When tetragonal AlLiH₄ (space group I4₁/a) is calculated with DFT-HSE06, the calculated least direct gap is 5.08 eV.

We ran PBE0 on rutile MgF₂ (space group P4₂/mnm) and found that its calculated least direct gap is 10.16 eV and its density is 3.15 g/cm³. When it is measured, the band gap is 12.2 eV and the density is 3.18 g/cm³ (Irtran-1).

When ZrNCl (space group R-3m) is calculated with DFT-HSE06, the calculated least direct gap is 3.19 eV. When ZrNCl (R-3m) is measured, the smallest direct gap is 3.4 eV (at an unstated temperature, by optical absorption).

When In3ICl2 (space group Cmcm) is calculated with r2SCAN+rVV10, the calculated least direct gap is 1.38 eV.

When W3O6(BO3)2 (space group P31m) is calculated with DFT-HSE06, the calculated least direct gap is 3.70 eV and the calculated band gap with spin-orbit coupling is 3.65 eV.

We ran r2SCAN+rVV10 on ZnBeTe2 (space group Pmc21) and found that its calculated least direct gap is 2.30 eV.

We ran DFT-HSE06 on PbICl3 (space group C2/m) and found that its calculated least direct gap is 2.59 eV.

When ScCl2F (space group Immm) is calculated with DFT-HSE06, the calculated least direct gap is 5.23 eV.

We ran DFT-HSE06 on orthorhombic SiCl₂ (space group Pnma) and found that its calculated least direct gap is 2.91 eV.

We ran DFT-r2SCAN on triclinic CaZnS₄C₄N₄ (space group P1̄) and found that its calculated least direct gap is 3.86 eV.

When C4H4O2N4 (space group Fmmm) is calculated with HSE06+D3, the calculated least direct gap is 4.59 eV, the density is 1.79 g/cm³ and the energy above competing phases is 134 meV/atom.

We ran DFT-HSE06 on rhombohedral Sr₂AsCl (space group R3̄m) and found that its calculated least direct gap is 2.05 eV.

We ran DFT-HSE06 on rhombohedral KNaO₂C₂N₂ (space group R3m) and found that its calculated least direct gap is 5.84 eV.

When Ag2TeI6 (space group P-31m) is calculated with r2SCAN+D4, the calculated least direct gap is 1.34 eV.

When Al(OH)3 (space group P-1) is calculated with r2SCAN+D4, the calculated least direct gap is 6.06 eV.

We ran DFT-r2SCAN on rhombohedral Au₃NaTe₂ (space group R3̄m) and found that its calculated least direct gap is 1.92 eV.

When trigonal BiCsO₂ (space group P3̄m1) is calculated with DFT-r2SCAN, the calculated least direct gap is 1.67 eV.

When RbNa2AuO2 (space group Pnnm) is calculated with DFT-HSE06, the calculated least direct gap is 3.48 eV.

When rhombohedral LiOCN (space group R3m) is calculated with HSE06+D3, the calculated least direct gap is 6.56 eV, the density is 1.94 g/cm³ and the energy above competing phases is 142 meV/atom.

When trigonal SnBiCsSe₃ (space group P3m1) is calculated with DFT-HSE06, the calculated least direct gap is 1.06 eV.

When hexagonal Ge₃BO₃N₃ (space group P6₃/m) is calculated with DFT-r2SCAN, the calculated least direct gap is 3.86 eV.

We ran r2SCAN+rVV10 on tetragonal AlCd₂AgTe₄ (space group I4̄2m) and found that its calculated least direct gap is 1.41 eV.

We ran DFT-HSE06 on CeCl2F6 (space group C2/m) and found that its calculated least direct gap is 2.27 eV.

We ran DFT-HSE06 on orthorhombic TlPtCsP₂ (space group Cmcm) and found that its calculated least direct gap is 1.14 eV.

When Ca6PbSBr6Cl6 (space group R-3) is calculated with DFT-r2SCAN, the calculated least direct gap is 4.62 eV.

We ran DFT-HSE06 on tetragonal AlKH₂F₂ (space group P4/mbm) and found that its calculated least direct gap is 6.03 eV.

When trigonal CuTbTe₂ (space group P3m1) is calculated with DFT-HSE06 (remark: 4f levels left out), the calculated least direct gap is 2.08 eV.

We ran DFT-HSE06 on RbIrS2 (space group R3m) and found that its calculated least direct gap is 2.45 eV.

We ran DFT-r2SCAN on hexagonal FrV₃O₁₂Te₂ (space group P6₃) and found that its calculated least direct gap is 2.93 eV.

When rhombohedral Sn₂SeBr₂ (space group R3̄m) is calculated with DFT-HSE06, the calculated least direct gap is 1.21 eV.

We ran DFT-HSE06 on rhombohedral GaMgBr₃ (space group R3̄) and found that its calculated least direct gap is 4.03 eV.

When trigonal KGeSiH (space group P3m1) is calculated with DFT-HSE06, the calculated least direct gap is 2.26 eV.